Calculated properties

Formula; Symmetry; Case; Functional; Remark; Result; experiment
rhombohedral Ba2LaPt3Sn3 intermetallic; R32, #155; -; WC; doubtful: it includes the strain energy of another functional's geometry; energy of mixing from BaPtSn and LaPtSn in the P-6m2 structure 34.28 meV/atom; -
SiC; P42/mnm; -3% uniaxial strain along [100], other dimensions held; PBE0; -; calculated smallest direct gap 4.268 eV; unstrained SiC (cubic, F-43m): smallest direct gap 6.0 eV (300 K)
rhombohedral lithium zirconium chloride Li2ZrCl6; R-3, #148; -; r2SCAN+D3(BJ)-ATM; -; static permittivity 7.8; -
Sb4Se3; R-3m; -1% uniaxial strain along [1-100]; r2SCAN+D3(BJ); -; "energy relative to the unstrained cell 0.530 meV/atom; uniaxial stress, positive in tension -0.601 GPa"; -
monoclinic HfO2; P21/c; -3.6% uniaxial strain along [100]; DFT-HSE06; -; calculated smallest direct gap 5.922 eV; unstrained HfO2 (monoclinic, P21/c): smallest direct gap 5.61 eV (powder, 300 K, diffuse reflectance)
orthorhombic MgLaCuZn intermetallic; Imm2, #44; -; DFT-PBEsol; -; volume 20.4 Å³/atom; -
r-BN; -; under 4 GPa; r2SCAN+rVV10; -; "lattice constant a 2.494 Å; lattice constant c 9.051 Å; density 2.536 g/cm³; mean distance to the nearest neighbour 1.440 Å; shortest distance from B to its first shell of neighbours 1.440 Å; longest distance from B to its first shell of neighbours 1.440 Å"; BN (r-BN, R3m) at ambient pressure: a = 2.504, c = 10 Å (298 K, X-ray structural analysis), density 2.29 g/cm³
tetragonal Hg4SSe2Te; P-4m2, #115; -; DFT-r2SCAN; -; volume 30.0 Å³/atom; -
trigonal zirconium vanadium iodide ZrVI6; P-31m, #162; under 8 GPa; DFT (LDA); not the ground state; largest spin moment on one atom 1.492 μB; -
MgRhPtAu; Pmmm; -; DFT-PBEsol; -; "transverse speed of sound in a polycrystal 2.188 km/s; elastic Debye temperature 295.0 K"; -
VMoN; Imma; on the lattice of TiMoN; GAM; -; density of states within about 0.2 eV of the Fermi level 0.644 states/eV per atom; -
tetragonal Al2GaP2Sb; I-4m2, #119; -; DFT-r2SCAN; -; "lattice constant a 4.026 Å; lattice constant c 17.14 Å; density 3.674 g/cm³; mean distance to the nearest neighbour 2.436 Å; shortest distance from P to its first shell of neighbours 2.401 Å; longest distance from P to its first shell of neighbours 2.409 Å"; -
tetragonal HfZrRu2Bi2 intermetallic; P-4m2, #115; -; PET-OMAD-S (machine-learned potential); -; "shear modulus (Hill average) 28.49 GPa; Young's modulus (Hill average) 79.63 GPa; elastic constant C11 165.5 GPa; elastic constant C12 122.3 GPa; elastic constant C13 99.49 GPa; elastic constant C33 191.2 GPa"; -
tetragonal calcium zinc silicide CaZnSi; I41md, #109; -; DFT-PBEsol; without LO-TO splitting; top optical phonon 334 cm-1; -
bixbyite In2O3; -; under biaxial strain of +2.4% in the (001) plane; GW (G0W0 from r2SCAN); -; calculated band gap 1.72 eV; unstrained In2O3 (Ia-3): band gap 2.8 eV (indirect)
tetragonal HfZrMoAu intermetallic; P4mm, #99; -; SevenNet-0 (machine-learned potential); doubtful: it relaxed to a cell whose proportions differ from the given one's by over 8%; lowest optical phonon at the zone centre (negative if imaginary) 69.05 cm⁻¹; -
tetragonal Nb2Ga intermetallic; I4/mmm, #139; -; PBEsol+SOC; -; volume 16.7 Å³/atom; -
hexagonal yttrium copper telluride Y2Cu2Te; P-6m2, #187; -; DFT-HSE06; -; lowest optical phonon at the zone centre (negative if imaginary) 61.06 cm⁻¹; -
rhombohedral Hf3S2SeTe3; R3, #146; -; HISS; -; calculated smallest direct gap 1.543 eV; -
orthorhombic scandium indium yttrium nitride Sc3InY2N6; Pmmm, #47; -; DFT-HSE06; -; energy of formation -1.59 eV/atom; -
BaScAgTe2Se; Cmcm; -; SG4; -; energy of mixing from BaScAgSe3 and BaScAgTe3 in the Cmcm structure -0.123 meV/atom; -
tetragonal lithium gallium selenide LiGaSe2; P-4m2, #115; -; DFT-PBEsol; -; mean electron mass 0.16 m_e; -
tetragonal beryllium silver vanadium oxide BeAgVO4; I-4, #82; -; SevenNet-l3i5 (machine-learned potential); -; "shear modulus (Hill average) 25.24 GPa; Young's modulus (Hill average) 66.72 GPa; elastic constant C11 103.2 GPa; elastic constant C12 47.59 GPa; elastic constant C13 45.32 GPa; elastic constant C33 82.52 GPa"; -
tetragonal tantalum palladium nickel germanide TaPdNi2Ge2; P4mm, #99; -; SCAN; doubtful: it includes the strain energy of another functional's geometry; energy of formation -0.35 eV/atom; -
hexagonal SrGa2 intermetallic; P6/mmm, #191; -; DFT-r2SCAN; -; "density 4.894 g/cm³; mean distance to the nearest neighbour 2.812 Å; lattice constant a 4.317 Å; lattice constant c 4.773 Å; mean distance from the Sr site to its 12 nearest neighbours 3.451 Å"; a = 4.348, c = 4.736 Å (Guinier powder XRD)
MgCoGa; I4mm; on the lattice of MgRuGa; optB88-vdW; -; "density of states within about 0.2 eV of the Fermi level 0.582 states/eV per atom; mean Fermi velocity 3.960 10⁵ m/s; spin polarisation near the Fermi level -5.90 %; largest spin moment on one atom 0.648 μB"; -
tetragonal Nb2Ni intermetallic; I4/mcm, #140; under biaxial strain of +1.6% in the (100) plane; MACE-MPA-0 (machine-learned potential); -; "energy relative to the unstrained cell 4.768 meV/atom; mean in-plane stress, positive in tension 2.892 GPa"; -
trigonal Zn7MgS5Se3; P3m1, #156; -; DFT-r2SCAN; -; hole mass (harmonic mean over directions) 0.451 m_e; -
orthorhombic cesium lead antimonide Cs2PbSb2; Ibam, #72; -; vdW-DF-C09; -; volume 46.7 Å³/atom; -
tetragonal erbium iridium silicide ErIrSi3; I4mm, #107; -; DFT-PBEsol; -; net moment 0.50 μB/atom; -
Hg2Zn2SeTe3; P-4m2; -; DFT-HSE06; -; lowest optical phonon at the zone centre (negative if imaginary) 20.24 cm⁻¹; -
Pt5InSi; P4/mmm; -; DFT-r2SCAN; -; volume 15.9 Å³/atom; -